Calculated properties

With PET-MAD-S 1.6 (machine-learned potential), we obtain for GaAl11 [Amm2] (+3.38% shear strain between [010] and [001]) an E_strained − E_unstrained of 1.674 meV atom⁻¹ and a stress in shear of 1.020 GPa. Calculations on a freestanding sheet of Ge2P2Te (biaxial in-plane strain ε = -1.2%) with LDA yield a wavenumber of the lowest-lying optical phonon at the Brillouin zone centre (negative if imaginary) of 13.21 cm⁻¹. With PBEsol, we obtain for BeCo2Ti [Fm-3m, No. 225] (+1.5% (110) biaxial strain) an average v_F of 3.244 10⁵ m/s, an E_strained − E_unstrained of 5.232 meV atom⁻¹ and an average of the two in-plane principal stresses (tension taken as positive) of 5.452 GPa. With PBEsol, we obtain for ordered NiSi0.75Ge0.25 [Pm, No. 6] (-0.75% (010) biaxial strain) a N(E) within ~0.2 eV of E_F of 0.285 states/eV per atom. With rev-vdW-DF2, we obtain for a freestanding sheet of SnPbSe3 (in-plane uniaxial ε = +1.2%, ⊥ shortest lattice translation) an average distance from each atom to its closest neighbor of 2.793 Å, a distance between the outermost atomic planes of 7.197 Å, a d_min(Se–first shell) of 2.772 Å, a first-shell Se bond distance (max.) of 2.830 Å and a resulting in-plane strain in the transverse direction of -0.221 %. With LDA, we obtain for AlGaYN3 [Cm, No. 8] (remark: doubtful: it includes the strain energy of another functional's geometry) a formation energy of -1.59 eV atom⁻¹. Experimentally, Si (Fd-3m) has a Poisson's ratio of 0.22 (298 K), a microindentation hardness of 1150 kgf/mm², a longitudinal speed of sound of 9.05 km/s, a transverse speed of sound of 5845 m/s, or 5.845 km/s (diamond, 298 K) and a Debye temperature of 645 K (compiled low-temperature limit). With rVV10, we obtain for Si-I a Hill-averaged Poisson ratio of 0.209, an empirically estimated Vickers hardness of 9.464 GPa, a longitudinal wave velocity of the polycrystalline aggregate of 8.685 km/s, a transverse elastic wave velocity in the polycrystal of 5.265 km/s and an elastic-constant Debye temperature T_D of 631.6 K. With RPBE, we obtain for PbAg2GeSe4 [I-4, No. 82] a mean atomic volume of 32.1 A^3/atom.